Simulation summary

Compound; Symmetry; System; Theory; Volume [Å³/atom]; experiment
GeSi3; Fmm2; biaxially strained by -2% in the (100) plane; GFN1-xTB (tight binding); 23.1; -
Mo2W2S3Se5; P3m1; biaxially strained by -0.8% in the (0001) plane; PET-OMAD-S+D3(BJ) (machine-learned potential); 17.6; -
CrReS4; P-6m2; -; rVV10; 17.2; -
ZnMgTe2; P3m1; -; PBE+D3(BJ); 30.5; -
ZnMgO2; P4/mmm; biaxially strained by -2.25% in the (100) plane; PET-OMat-S (machine-learned potential); 9.6; -
ZnCdO2; R-3m; -; r²SCAN; 11.3; -
CoNi3Si4; R3; -0.5% biaxial strain in the (0001) plane; MACE-MPA-0 (machine-learned potential); 11.0; -
tantalum nitride; P6_3/mmc; -; GGA-PBE; 10.9; volume = 9.89 Å³/atom (diffraction)